DFT results

ZrP₂ (space group P6/mmm); PBEsol; average volume per atom 16 Å³/atom [expt.: ZrP2 (Pnma): volume = 16.69 Å³/atom (diffraction)]
NiRuSi (space group F4̄3m); PBE; E_f 0.1 eV per atom
rutile TiO₂ (space group P4₂/mnm), +5.4% shear strain between [110] and [001]; GW (G0W0@LDA); calculated energy gap 3.1 eV [expt.: unstrained TiO2 (rutile, P42/mnm): band gap = 3.0 eV (direct)]
Zn₃CdS₄ (space group P4̄3m); SevenNet-0 (machine-learned potential); average volume per atom 22 Å³/atom
alpha-PbO2-type SnO₂ (space group Pbcn), -1% biaxial strain in the (010) plane; r2SCAN; calculated minimum vertical band gap 2.111 eV [expt.: SnO2 (Pbcn): band gap = 3.74 eV (film, optical transmission)]
Mn₂CaSb₂ (space group P3̄m1); PBEsol; average volume per atom 24 Å³/atom
C16 Zr2Ni (space group I4/mcm); CHGNet 0.3.0 (machine-learned potential); average volume per atom 19 Å³/atom [expt.: volume = 18.32 Å³/atom (diffraction)]
MgLiSb (space group P4/nmm); PBEsol; length of lattice vector a 4.213 Å; c lattice constant 7.141 Å; mass density 4.009 g/cc; mean nearest-neighbor separation 2.808 Å